First-principles data

tetragonal YbNi2SiGe (I4mm), shear strain of +4.5% between the [100] and [001] directions | DFT (PBE) (remark: doubtful) | D(E) averaged from about 0.2 eV below to about 0.2 eV above EF 0.609 states/eV per atom
Sc2SSe2, two-dimensional (2D) nanosheet | DFT (PBEsol) | EA 5.2 eV
orthorhombic FeNi2 (Cmmm) | AM05 | net spin moment 1.3 μB per atom; vs observed: FeNi2 (alloy, Fm-3m): saturation moment per atom 1.444 μB (2 K, SQUID)
monoclinic CSi2N4 (P21/m), +2% [010] uniaxial strain | HSE06@PBE | theoretical VBM–CBM gap 3.2 eV
Ba2HfTiO6 (P4/mmm), at 8 GPa | DFT (PBEsol) | unit-cell parameter a 4.019 angstrom | length of lattice vector c 7.977 angstrom | calculated density 7.692 g cm⁻³ | mean nearest-neighbour distance 2.136 angstrom | average Hf-site bond length (6 nearest neighbors) 2.030 angstrom
SnMg (Fm-3m) | DFT (r2SCAN) | D(E) averaged from about 0.2 eV below to about 0.2 eV above EF 0.585 states/eV per atom | mean carrier speed at the Fermi energy 10.19 10⁵ m/s
rhombohedral TaAl5 (R-3c), +2.25% [0001] uniaxial strain | EAM (force field) (remark: doubtful: it relaxed to a cell whose proportions differ from the given one's by over 8%) | energy relative to the unstrained structure 2.035 meV per atom | uniaxial stress σ (positive in tension) 1.697 GPa
tetragonal CaPbSn2O6 (I-42m) | DFT (PBE) | formation energy per atom -1.8 eV atom⁻¹